Computed values

Calculations on Rb₂TlAgS₂ (space group C2, #5) with r2SCAN yield a net magnetic moment μ of 0.0 Bohr magnetons per atom.
With r2SCAN, we obtain for W2MoO9 (space group Cmm2) a density of 5.51 g/cm³ and a cohesive energy of the solid of 6.14 eV per atom.
Calculations on KAcTc₂O₆ (space group P4/mmm, #123) with r2SCAN+rVV10 yield a formation enthalpy of -2.4 eV per atom.
With r2SCAN+rVV10, we obtain for TlPO3 (space group P-421c) a formation enthalpy of -2.0 eV per atom.
Calculations on RuP₄H₄ (space group I222, #23) with r2SCAN yield a density of 3.48 g/cm³, an energy relative to the most stable decomposition products of 45 meV/atom and a cohesive energy of the solid of 3.49 eV per atom.
Calculations on SrGaO(BO₃) (space group R3, #146) with HSE06 yield a calculated E_g^dir of 5.35 eV, a density of 4.65 g/cm³ and an energy relative to the most stable decomposition products of 61 meV/atom.
With r2SCAN, we obtain for CaMg₂SbAs (space group P3m1, #156) a V/N of 26 Å³ per atom.
With r2SCAN, we obtain for Nb₃Co₅Ga (space group P6₃/mcm, #193) a maximum on-site magnetic moment of 1.89 Bohr magnetons, a magnetisation μ_0M of 0.84 T, an unsigned degree of spin polarisation at E_F of 27 % and a FM stabilisation energy against the most favourable competing order of -6 meV per magnetic atom.
With HSE06, we obtain for Na₂H₂F₃(HF₂) (space group Amm2, #38) a calculated energy gap of 9.1 eV.
Calculations on Li2CdSiS4 (space group Pmn21) with r2SCAN yield a net magnetic moment μ of 0.0 Bohr magnetons per atom.
With r2SCAN, we obtain for CsGdPt₄Ga₂ (space group P6̄m2, #187) a net magnetic moment μ of 0.0 Bohr magnetons per atom.
With r2SCAN+rVV10, we obtain for LaNd₂Ta₃O₁₂ (space group P2₁, #4) a modulus of rigidity of 77 GPa and a tensile modulus of 200 GPa.
With r2SCAN, we obtain for GdGa2 (space group P6/mmm) a net magnetic moment μ of 0.0 Bohr magnetons per atom.
Calculations on Rb₃NiO₂(TeO₃) (space group P1̄, #2) with r2SCAN yield a net magnetic moment μ of 0.1 Bohr magnetons per atom.
With r2SCAN+rVV10, we obtain for NaCaBi (space group P63/mmc) a K_0 of 32 GPa.
With r2SCAN+U, we obtain for ZnFeO₂ (space group Fdd2, #43) a net magnetic moment μ of 0.0 Bohr magnetons per atom.
With r2SCAN+U, we obtain for Cr₂MoO₆ (space group P2₁2₁2, #18) a formation enthalpy of -2.1 eV per atom.
Calculations on TlBiF4 (space group P4/mmm) with HSE06 yield a calculated E_g^dir of 5.05 eV.
Calculations on NaCl-type CuI with HSE06 yield a calculated energy gap of 0.9 eV. In the lab, CuI (F-43m) shows a band gap of 2.95 eV.
With r2SCAN, we obtain for RbCrTi4O10 (space group Cm) a density of 3.96 g/cm³, an energy relative to the most stable decomposition products of 54 meV/atom and a cohesive energy of the solid of 6.25 eV per atom.
With r2SCAN, we obtain for HfGeTe (space group P4/nmm, #129) a formation enthalpy of -0.8 eV per atom.
Calculations on Hf₃W₂Ge₃C (space group P6₃/mcm, #193) with r2SCAN yield a formation enthalpy of -0.6 eV per atom.
With r2SCAN+U, we obtain for LiSr₃LaFeO₈ (space group Amm2, #38) a formation enthalpy of -2.6 eV per atom.
With r2SCAN+U, we obtain for Li₂Fe₃Te₂O₁₂ (space group P1, #1) (remark: the magnetic order is undecided) a net magnetic moment μ of 0.2 Bohr magnetons per atom.
With HSE06+D3, we obtain for Li₃AuS₂ (space group Ibam, #72) a formation enthalpy of -1.2 eV per atom.
Calculations on NiSnTe₂ (space group R3̄m, #166) with LDA yield a net magnetic moment μ of 0.0 Bohr magnetons per atom.
Calculations on LaSnSbP (space group P4/nmm, #129) with r2SCAN yield a formation enthalpy of -0.8 eV per atom.
With r2SCAN, we obtain for UO (space group R3̄m, #166) (spin polarisation off) a V/N of 14 Å³ per atom. Measurements on UO (Fm-3m) find a volume of 14.89 Å³/atom (diffraction).
With r2SCAN+rVV10, we obtain for Sr₂ZnO₂Cl₂ (space group I4/mmm, #139) a density of 4.60 g/cm³, an energy relative to the most stable decomposition products of -1 meV/atom and a cohesive energy of the solid of 4.62 eV per atom.
With r2SCAN, we obtain for LiCaFeF₆ (space group P3̄1c, #163) a formation enthalpy of -3.3 eV per atom.
With r2SCAN+D4, we obtain for H4POCl (space group Cm) a calculated E_g^dir of 4.31 eV.
With r2SCAN, we obtain for ThFeAl (space group I4₁md, #109) a maximum on-site magnetic moment of 2.59 Bohr magnetons, a magnetisation μ_0M of 0.00 T, an unsigned degree of spin polarisation at E_F of 0.0 % and a FM stabilisation energy against the most favourable competing order of -89.1 meV per magnetic atom.